Simulation summary

zinc-blende InP (space group F-43m), +2.4% uniaxial strain along [110] / GFN1-xTB (tight binding) / V/N 26.9 A^3/atom; vs observed: unstrained InP (F-43m): volume 25.27 Å³/atom (diffraction)
orthorhombic GaAl3N4 (space group Pmn21) / HSE / calculated band gap E_g 4.97 eV; vs observed: GaAl3N4 (alloy, P63mc): band gap 5.2 eV (film, doped, 295 K, photoluminescence)
SrMg2H6 (space group P4/mmm), at 4 GPa / optB86b-vdW / V/N 11.7 A^3/atom
Ge6Se2Te3S (space group C2) / sX-LDA / calculated band gap E_g 0.28 eV
La3Y3InGa2Ge3 (space group C2) / GGA-PBEsol / bulk modulus B_0 68 GPa
rhombohedral RbSbF6 (space group R-3) / r²SCAN (remark: without LO-TO splitting) / highest Γ-point phonon frequency 642 cm⁻¹
tetragonal TiIrGeSi (space group P4mm) / PET-OMat-S (machine-learned potential) (remark: without LO-TO splitting) / highest Γ-point phonon frequency 360 cm⁻¹
triclinic SOF2 (space group P1) / LDA / V/N 13.8 A^3/atom
hexagonal Os2B3 (space group P63/mmc) / r²SCAN / average DOS within approximately ±0.2 eV of the Fermi level 0.174 states/eV per atom / VRH shear modulus G 219.2 GPa / polycrystalline Young's modulus (Hill) 546.7 GPa / C11 568.8 GPa / C12 205.7 GPa / C13 206.9 GPa
β-BaZrF6, -1.5% isotropic strain within the (001) plane / r²SCAN / V/N 14.9 A^3/atom; vs observed: unstrained BaZrF6 (Cmme): volume 15.02 Å³/atom (293 K, diffraction)
trigonal Na6O2S (space group P-31m) / GGA-PBEsol / C44 18.93 GPa / maximum zone-centre vibrational frequency of the computational cell 384.1 cm⁻¹ / Poisson's ratio (Voigt–Reuss–Hill average) 0.278 / isotropic aggregate V_P 5.108 km/s / transverse elastic wave velocity in the polycrystal 2.833 km/s / elastic Debye temperature θ_D 345.0 K
orthorhombic CsRbLi4Bi2 (space group Pmm2) / HSE / calculated band gap E_g 0.75 eV
half-Heusler TiCoSb (space group F-43m), +2.4% biaxial strain in the (001) plane / r²SCAN / calculated E_g (direct) 1.766 eV
orthorhombic NaCN (space group Pnma) / GGA-PBEsol / formation enthalpy -0.10 eV per atom; vs observed: NaCN (Fm-3m): formation enthalpy -22.47 kcal/mol, or -0.3248 eV/atom (298 K)
B19 MoRh, +2.4% [010] uniaxial strain / BEEF-vdW / V/N 15.1 A^3/atom
monoclinic Na2Hg2TeSe (space group C2/m) / r²SCAN / lattice constant a 18.84 Å / unit cell dimension b 5.554 Å / cell length c 7.709 Å / density 5.818 g/cm^3 / average nearest-neighbor distance 2.686 Å / cell angle beta (conventional cell) 112.3 degrees